Simulation summary

formula; theory; volume per atom [Å³/atom]; experimental value
coesite (silica); r²SCAN; 11.5; volume 12.71 Å³/atom (diffraction)